With PBEsol, we obtain for AlB3N3As (Cm) (in the AlB3N3P lattice) a DOS near EF (about ±0.2 eV) of 0.159 states/eV per atom.
With r²SCAN, we obtain for TiV4W (F-43m) (biaxially strained by +2% in the (001) plane, cell otherwise fixed) a DOS near EF (about ±0.2 eV) of 1.649 states/eV per atom, an energy relative to the unstrained structure of 14.44 meV per atom and an avg. in-plane stress (+ = tension) of 7.662 GPa.
With HSE06, we obtain for CoPt (Pmma) a DOS near EF (about ±0.2 eV) of 0.386 states/eV per atom, a spin polarization near the Fermi level of -43.31 % and a largest atomic spin magnetic moment of 2.466 μB. In experiments on CoPt (P4/mmm), the ordered moment is 1.7 μB (powder, for Co, neutron diffraction).
With LDA, we obtain for BaMnGe (P4/nmm) ((100) biaxial strain, ε = -3%) a DOS near EF (about ±0.2 eV) of 1.250 states/eV per atom, a spin polarization near the Fermi level of -37.10 % and a largest atomic spin magnetic moment of 3.033 μB. In experiments on unstrained BaMnGe (P4/nmm), the ordered moment is 3.7 μB (powder, for Mn, neutron diffraction).
With r²SCAN, we obtain for LaYMn2Ru2P4 (C222) a DOS near EF (about ±0.2 eV) of 0.493 states/eV per atom.
With r²SCAN, we obtain for NbV2Si (Ama2) a DOS near EF (about ±0.2 eV) of 1.201 states/eV per atom.
Calculations on In2GaN2As (P3m1) (under +1.5% shear between [1-100] and [11-20]) with TASK yield a DOS near EF (about ±0.2 eV) of 0.065 states/eV per atom.
Calculations on Ni2PdSn (P6_3/mmc) with PBEsol yield a DOS near EF (about ±0.2 eV) of 0.660 states/eV per atom, a G_Hill of 36.54 GPa, an aggregate Young's modulus Y (VRH) of 102.3 GPa, an elastic stiffness c11 of 235.2 GPa, an elastic stiffness c12 of 189.9 GPa and an elastic stiffness c13 of 95.69 GPa.
With PBEsol, we obtain for AlB2-type NbB2 (P6/mmm) a DOS near EF (about ±0.2 eV) of 0.334 states/eV per atom and a mean magnitude of the group velocity on the Fermi surface of 8.329 10⁵ m/s.
Calculations on BaSrCu2 (P4/mmm) (in the BaSrZn2 lattice) with LDA yield a DOS near EF (about ±0.2 eV) of 0.762 states/eV per atom and a mean magnitude of the group velocity on the Fermi surface of 4.536 10⁵ m/s.
Calculations on LaAu2AgZn2 (P-3m1) with mBEEF yield a DOS near EF (about ±0.2 eV) of 0.522 states/eV per atom.
With HISS, we obtain for ZrGeSb (P4/nmm) (+2% [001] uniaxial strain) a DOS near EF (about ±0.2 eV) of 0.273 states/eV per atom, an energy relative to the unstrained structure of 5.326 meV per atom and a uniaxial stress σ (positive in tension) of 4.159 GPa.